[r2SCAN meta-GGA] CsAg2Cl3 (Immm): hole mass (harmonic mean over directions) = 1.061 m_e
[r2SCAN meta-GGA] MgSn2WO6 (R3) (remark: doubtful; without LO-TO splitting): top optical phonon = 819 cm⁻¹
[SevenNet-l3i5 (machine-learned potential)] ScAu2Si2 (I4/mmm) (remark: without LO-TO splitting): top optical phonon = 512 cm⁻¹
[HSE06 hybrid DFT] Ga2Al (P4/mmm) (remark: doubtful): density of states within about 0.2 eV of the Fermi level = 0.362 states/eV per atom
[HSE06+D3(BJ)] LaY3O4Br2I2 (I4mm): mean electron mass = 1.93 electron masses
[HSE06+D3(BJ)] IBr (iodine bromide) (P21/c), 1 GPa (remark: doubtful: it relaxed to a cell whose proportions differ from the given one's by over 8%; without LO-TO splitting): top optical phonon = 246 cm⁻¹
[DFT-LDA] SrHfIr2Al (I-4m2): volume = 19.8 Å³ per atom
[SevenNet-l3i5 (machine-learned potential)] ordered Ge0.25Si0.75 (P3m1): lowest optical phonon at the zone centre (negative if imaginary) = 51.03 cm⁻¹
[DFT-LDA] Ca2SiTe4 (I-42m): mean electron mass = 0.58 electron masses
[HSE06 hybrid DFT] BaTaNbO6 (Cm), +1.5% uniaxial strain along [001]: calculated band gap = 5.19 eV
[optB88-vdW] L10 AuCu (P4/mmm): volume = 15.1 Å³ per atom [experimental value: volume = 14.39 Å³/atom (diffraction)]
[DFT (PBEsol)] B2AsSb (P-4m2) (remark: without LO-TO splitting): top optical phonon = 674 cm⁻¹